{"formula": "Zn7HgSe2Te4S2", "sg": "P1", "xc": "SevenNet-l3i5+D3(BJ) (machine-learned potential)", "mean atomic volume [Å^3/atom]": 25.4}
{"formula": "VSn2TaTe7Se", "sg": "Pm", "xc": "rev-vdW-DF2", "mean atomic volume [Å^3/atom]": 28.5}
{"formula": "Zr2TiSiO8", "sg": "Pm", "xc": "SevenNet-0 (machine-learned potential)", "mean atomic volume [Å^3/atom]": 12.4}
{"formula": "WAlO4", "sg": "I41/a", "xc": "CHGNet 0.3.0 (machine-learned potential)", "mean atomic volume [Å^3/atom]": 10.7, "experiment": "WAlO4 (C2/m): volume = 9.78 Å³/atom (diffraction)"}
{"formula": "SrPdIn4", "sg": "P21/m", "xc": "r2SCAN", "mean atomic volume [Å^3/atom]": 24.7}
{"formula": "PdPt3Si4", "sg": "Pm", "xc": "PBEsol", "mean atomic volume [Å^3/atom]": 14.8}
{"formula": "Zn4In4Ga3Ge", "sg": "P1", "xc": "HSE06", "mean atomic volume [Å^3/atom]": 20.4}
{"formula": "Ru2IrSi3", "sg": "P4/mmm", "xc": "PET-OMat-S (machine-learned potential)", "mean atomic volume [Å^3/atom]": 13.0}
{"formula": "CaSnO3", "sg": "Cmcm", "xc": "HSE06", "mean atomic volume [Å^3/atom]": 12.2, "experiment": "CaSnO3 (Pm-3m): volume = 10.97 Å³/atom (diffraction)"}
{"formula": "Mg3SSe2", "sg": "Immm", "xc": "PET-OMAD-S (machine-learned potential)", "mean atomic volume [Å^3/atom]": 19.3}
{"formula": "Hf4Ga2S", "sg": "P-1", "xc": "PBEsol", "mean atomic volume [Å^3/atom]": 18.4}
{"formula": "Y2Sc2Ge2N", "sg": "I4/mmm", "xc": "PET-OMAD-S (machine-learned potential)", "mean atomic volume [Å^3/atom]": 19.4}
{"formula": "Li2TlCl3", "sg": "Immm", "xc": "PET-OMat-S (machine-learned potential)", "mean atomic volume [Å^3/atom]": 23.2}
{"formula": "IrNiCu4Ag", "sg": "Cm", "xc": "PBEsol", "mean atomic volume [Å^3/atom]": 12.4}
{"formula": "Zn7S3Te4", "sg": "Imm2", "xc": "PBEsol", "mean atomic volume [Å^3/atom]": 23.9}
{"formula": "Nb2MoGe2", "sg": "P4/mbm", "xc": "HSE06", "mean atomic volume [Å^3/atom]": 16.0}
{"formula": "V3Te", "sg": "Pm-3n", "xc": "AM05", "mean atomic volume [Å^3/atom]": 14.3}
{"formula": "Ba2Ca7Se3Te6", "sg": "Cm", "xc": "LDA", "mean atomic volume [Å^3/atom]": 30.3}
{"formula": "CoCu", "sg": "R-3m", "xc": "r2SCAN+rVV10", "mean atomic volume [Å^3/atom]": 11.0}
{"formula": "AlTiTaO6", "sg": "P42nm", "xc": "PBEsol", "mean atomic volume [Å^3/atom]": 10.3}
{"formula": "Sc4IrCo2", "sg": "R-3m", "xc": "PBEsol", "mean atomic volume [Å^3/atom]": 16.9}
{"formula": "Cd3Hg2STe4", "sg": "R3m", "xc": "PET-OMat-S (machine-learned potential)", "mean atomic volume [Å^3/atom]": 34.5}
{"formula": "palladosilicide (Pd2Si)", "xc": "OFR2", "mean atomic volume [Å^3/atom]": 14.0, "experiment": "volume = 13.94 Å³/atom (diffraction)"}
{"formula": "FePd3", "sg": "I4/mmm", "xc": "PBEsol", "mean atomic volume [Å^3/atom]": 14.0}
{"formula": "Al2SiSe", "sg": "I-42d", "xc": "HSE03", "mean atomic volume [Å^3/atom]": 23.4}
{"formula": "EuAgCuGe2", "sg": "F222", "xc": "HSE06", "mean atomic volume [Å^3/atom]": 19.8}
{"formula": "Ga6Al2P4Sb3As", "sg": "Cm", "xc": "PBEsol", "mean atomic volume [Å^3/atom]": 23.4}
{"formula": "Nb8Mn5Fe3", "sg": "Pm-3m", "xc": "SevenNet-l3i5 (machine-learned potential)", "mean atomic volume [Å^3/atom]": 14.4}
{"formula": "L12 ZrAl3", "sg": "Pm-3m", "xc": "PBEsol", "mean atomic volume [Å^3/atom]": 16.8, "experiment": "ZrAl3 (I4/mmm): volume = 17.26 Å³/atom (diffraction)"}
{"formula": "theta-Al2Cu", "sg": "I4/mcm", "xc": "EAM (force field)", "mean atomic volume [Å^3/atom]": 14.7, "experiment": "volume = 14.96 Å³/atom (diffraction)"}
{"formula": "CoNi2Zn", "sg": "P4/mmm", "xc": "PBEsol", "mean atomic volume [Å^3/atom]": 10.9}
{"formula": "SrNiRuGe2", "sg": "F222", "xc": "PBEsol", "remark": "doubtful: it relaxed to a cell whose proportions differ from the given one's by over 8%", "mean atomic volume [Å^3/atom]": 18.0}